Calculated properties

HSE06 hybrid DFT run on SrPbTe2 (R-3m) finished: calculated band-gap energy = 2.13 eV
DFT (PBE) run on TiMnH7 (R3m) finished: calculated band-gap energy = 1.15 eV
G0W0 with spin-orbit coupling run on Li8Bi2PdO10 (C2/m, monoclinic) finished: calculated band-gap energy = 2.74 eV
GW (G0W0@r2SCAN) run on Ag3AsSe3 (R3c, rhombohedral), start: r²SCAN finished: calculated band-gap energy = 1.63 eV
DD-r2SCANH with spin-orbit coupling run on LiBaLaWO6 (P1, triclinic) finished: calculated band-gap energy = 5.50 eV
r2SCAN meta-GGA run on RaPb4WO8 (P-4n2, tetragonal) finished: calculated band-gap energy = 3.09 eV
HSE06+D3 run on Sc2O2ClF (Pmmn) finished: calculated band-gap energy = 6.05 eV
r2SCAN+U run on Ca2CrCl6 (C2, monoclinic) finished: calculated band-gap energy = 1.89 eV
r2SCAN meta-GGA run on Li3AlTiO5 (Pna21) finished: calculated band-gap energy = 5.21 eV
HSE06 hybrid DFT run on LaBiOS2 (P4/nmm, tetragonal) finished: calculated band-gap energy = 1.24 eV [lab value: band gap = 1.1 eV (layered BiS2-type, ceramic, 300 K, ultraviolet photoemission)]
HSE06 hybrid DFT run on Bi4O5Te (C2/m, monoclinic) finished: calculated band-gap energy = 2.06 eV
DD-RSH-CAM with spin-orbit coupling run on ordered Ga2Se0.5S2.5 (Pmm2, orthorhombic) finished: calculated band-gap energy = 2.27 eV